First-principles data

Task: estimate the r2SCAN+D3(BJ) result for PtSSe (P63mc) (at 1 GPa).
Answer: calculated electronic band gap 0.0 eV

Q: What does PET-OMat-S (machine-learned potential) give for HfTaC2 (P-4m2) ((100) in-plane biaxial strain of +1%)?
A: The E(ε) − E(0) is 2.695 meV/atom and the mean in-plane normal stress in the tension-positive convention is 2.893 GPa.

Task: estimate the DFT (PBEsol) result for ordered Cd0.75Hg0.25S0.25Te0.75 (Pm) ((100) in-plane biaxial strain of +0.5%).
Answer: E(ε) − E(0) 0.295 meV/atom and mean in-plane normal stress in the tension-positive convention 0.370 GPa

Q: What does DFT (PBE) give for Zn2PbGeO6 (R3)?
A: The C33 is 213.7 GPa, the C44 is 54.04 GPa, the Poisson's ratio (Hill) is 0.313, the polycrystalline longitudinal sound velocity is 5.631 km/s, the polycrystalline transverse sound velocity is 2.939 km/s and the Debye temperature from elastic constants is 433.6 K.

Task: estimate the DFT (PBEsol) result for CdZn3Se2Te2 (Pm) (at 1.5 GPa).
Answer: calculated electronic band gap 0.6 eV

Q: What does DFT (LDA) give for tin monoxide (Cmc21)?
A: The formation energy is -1.2 eV atom⁻¹.
As measured, SnO (tetragonal, P4/nmm) has a formation enthalpy of -286 kJ/mol, or -1.48 eV/atom.

Task: estimate the DFT (PBE) result for TiCo2Ta (P4/mmm).
Answer: average DOS within approximately ±0.4 eV of the Fermi level 0.861 states/eV per atom and maximum atom-resolved spin moment 0.975 μB

Q: What does DFT (PBEsol) give for palladium(II) selenide (Fm-3m) (remark: doubtful: it includes the strain energy of another functional's geometry)?
A: The formation energy is -0.2 eV atom⁻¹.

Task: estimate the DFT (PBEsol) result for In4Al2P3Sb3 (P3m1) (+0.75% [0001] uniaxial strain).
Answer: volume 28 Å^3/atom

Q: What does DFT (PBEsol) give for ordered Ga1.5Al0.5NP (P3m1) ((11-20) in-plane biaxial strain of +2%, no out-of-plane cell relaxation)?
A: The mean nearest-neighbour (NN) spacing is 2.069 Å, the smallest first-neighbour distance of phosphorus is 2.278 Å and the longest P bond length in the first coordination shell is 2.398 Å.

Task: estimate the DFT (PBEsol) result for ordered In0.5Al0.5N (P3m1) (+1.5% [0001] uniaxial strain).
Answer: volume 13 Å^3/atom

Task: estimate the DFT (PBE) result for TaWS2Se2 (P3m1) ((0001) in-plane biaxial strain of +2.4%, no out-of-plane cell relaxation).
Answer: calculated electronic band gap 0.0 eV

Q: What does rev-vdW-DF2 give for ordered GeS0.5Se0.5 (P21/m) ((001) in-plane biaxial strain of +2.4%)?
A: The orientationally averaged effective hole mass (harmonic average) is 0.604 m₀, the E(ε) − E(0) is 6.724 meV/atom and the mean in-plane normal stress in the tension-positive convention is 1.986 GPa.

Q: What does revPBE+D3(BJ) give for ordered Cd0.6Zn0.4S0.8Se0.2 (R3m)?
A: The Debye temperature from elastic constants is 223.9 K.

Task: estimate the PET-OMAD-S (machine-learned potential) result for zinc-blende CdTe (F-43m) (+1% biaxial strain in the (110) plane, other dimensions held) (remark: without LO-TO splitting).
Answer: ω_max(Γ) 139 1/cm
Experiment gives unstrained CdTe (F-43m) a highest zone-centre phonon of 141 cm⁻¹ (Raman scattering).

Task: estimate the hybrid DFT (HSE06) result for TiSi2C3 (P3m1) (+3% [0001] uniaxial strain).
Answer: calculated minimum vertical band gap 1.848 eV

Task: estimate the rev-vdW-DF2 result for Nb7MoN8 (Pmm2) (+1.6% biaxial strain in the (010) plane).
Answer: average DOS within approximately ±0.4 eV of the Fermi level 0.246 states/eV per atom

Task: estimate the DFT (PBE) result for ordered Sn0.75Si0.25O2 (R-3) ((10-10) in-plane biaxial strain of +1.5%).
Answer: volume 11 Å^3/atom

Q: What does DFT (PBEsol) give for NaScN2I2 (P4/mbm)?
A: The formation energy is -0.9 eV atom⁻¹.

Q: What does revPBE give for ordered HgTe0.25Se0.25S0.5 (Cm)?
A: The volume is 30 Å^3/atom.

Task: estimate the HSE03 result for GeBi4Te7 (P-3m1) ((0001) in-plane biaxial strain of +1.5%) (remark: doubtful: the step to a band edge, which was taken from another method's bands, may not hold here).
Answer: calculated minimum vertical band gap 0.540 eV
Experiment gives unstrained GeBi4Te7 (P-3m1) a band gap of 0.22 eV (0 K).

Q: What does DFT (PBEsol) give for a sheet of PbSn3O4 (+1.2% uniaxial strain along a shortest lattice vector) (remark: doubtful)?
A: The electron affinity (EA) is 2.2 eV.

Q: What does DFT (PBEsol) give for CoFe (P-3m1) ((10-10) in-plane biaxial strain of -1%) (remark: doubtful)?
A: The c lattice constant is 7.780 Å, the theoretical density is 9.452 g/cc, the mean nearest-neighbour (NN) spacing is 2.383 Å, the smallest first-neighbour distance of cobalt is 2.410 Å, the longest Co bond length in the first coordination shell is 2.456 Å and the strain perpendicular to the (10-10) plane is 0.570 %.
Measurements on unstrained CoFe (wairauite, Pm-3m) find a density of 8.2 g/cm³.

Q: What does PBE+D3(BJ) give for antimony selenide (Pnma) (-4.5% [001] uniaxial strain)?
A: The cell length a is 11.89 Å, the length of lattice vector b is 4.043 Å, the c lattice constant is 10.80 Å, the theoretical density is 6.141 g/cc, the mean nearest-neighbour (NN) spacing is 2.706 Å and the smallest first-neighbour distance of selenium is 2.659 Å.
As measured, Sb2Se3 (Pnma) has a = 11.68 Å (300 K, on the paper's own axes). As measured, unstrained Sb2Se3 (orthorhombic, Pnma) has a density of 5.81 g/cm³.

Task: estimate the r2SCAN+rVV10 result for Pb2RuTaO6 (Pmm2) (remark: doubtful: it includes the strain energy of another functional's geometry).
Answer: formation energy -1.9 eV atom⁻¹

Q: What does DFT (PBE) give for a 2D sheet of ordered VOCl0.5Br0.5 (biaxially strained in plane by +1.6%)?
A: The net spin moment is 0.7 μB/atom.

Q: What does PET-OMat-S (machine-learned potential) give for CuPt-ordered In2SbAs (R3m) (+2.4% biaxial strain in the (0001) plane)?
A: The volume is 34 Å^3/atom.

Q: What does optB86b-vdW give for a 2D sheet of molybdenum diselenide (uniaxial strain εyy = +2%, y in-plane and ⊥ shortest lattice vector)?
A: The lowest q = 0 optical phonon frequency ν_opt (minus sign if imaginary) is 161.9 1/cm.

Task: estimate the PET-OMat-S (machine-learned potential) result for VWO5 (Pmm2) ((001) in-plane biaxial strain of +3%).
Answer: volume 14 Å^3/atom

Task: estimate the HSE06@PBE result for LiTaO3 (Cmcm).
Answer: calculated minimum vertical band gap 5.602 eV
When LiTaO3 (R3c) is measured, the smallest direct gap is 4.9 eV (298 K).

Task: estimate the DFT (r2SCAN) result for CsPbI2Br perovskite (P4/mmm).
Answer: average electron effective mass 0.19 m₀

Task: estimate the PBE+U result for Eu7F12ClBr (P-6).
Answer: formation energy -3.9 eV atom⁻¹